Computed values

In experiments on unstrained MnFe2Si (Fm-3m), the saturation moment per atom is 0.4625 μB (2 K, spontaneous magnetization). MnFe2Si [Fm-3m] (+1.2% shear strain between [110] and [001]) was studied in v2-sregTM, where its total magnetic moment per atom equals 0.75 μB/atom.
Mn3ZnS2Te2 [Pm] was studied in DFT (PBEsol), where its total magnetic moment per atom equals 0.00 μB/atom.
CoAu2CuSn2 [Immm] (+0.75% uniaxial strain parallel to [100]) was studied in DFT (PBEsol) (remark: not the ground state), where its total magnetic moment per atom equals 0.15 μB/atom.
MnPt7 [Fm-3m] was studied in DFT (PBEsol) (remark: not the ground state; doubtful: two programs disagree under PBEsol), where its total magnetic moment per atom equals 0.63 μB/atom.
Within HSE06 hybrid DFT, CdCrF6 [R-3] is found to have a total magnetic moment per atom of 0.25 μB/atom.
NaRhF6 [R-3] (under biaxial strain of -2.4% in the (0001) plane) was studied in MS0, where its total magnetic moment per atom equals 0.25 μB/atom.
Within r2SCAN meta-GGA, Lu3MoO6 [R-3] (on the lattice of Y3MoO6) is found to have a total magnetic moment per atom of 0.30 μB/atom.
Within OFR2, FeC2N2Se2 [C2/m] (remark: not the ground state) is found to have a total magnetic moment per atom of 0.57 μB/atom.
Within MS-PBEl, LiFeF6 [R-3] ([0001]–[11-20] shear strain: +3.6%) is found to have a total magnetic moment per atom of 0.38 μB/atom.
Within WC, Sr2LuFeO6 [Fm-3m] (remark: not the ground state) is found to have a total magnetic moment per atom of 0.30 μB/atom.
Co2Pt8ZnCd [I4/mmm] (under 15 GPa pressure) was studied in r2SCAN meta-GGA, where its total magnetic moment per atom equals 0.47 μB/atom.
Within r2SCAN meta-GGA, CaCrMnP2 [I-4m2] (remark: doubtful: it relaxed to a cell whose proportions differ from the given one's by over 8%) is found to have a total magnetic moment per atom of 0.88 μB/atom.